First-principles data

According to PBEsol+D3(BJ), cubic lithium oxide (Fm3̄m, #225) has a cell volume per atom of 8.0 Å³/atom. In experiments on it, the volume is 8.18 Å³/atom (diffraction).
According to revPBE, the (010) surface of orthorhombic dimolybdenum carbide (slab thickness = 9.1 Å) has a work function Φ of 3.64 eV. As measured, Mo2C (phase not stated) has a work function of 4.74 eV.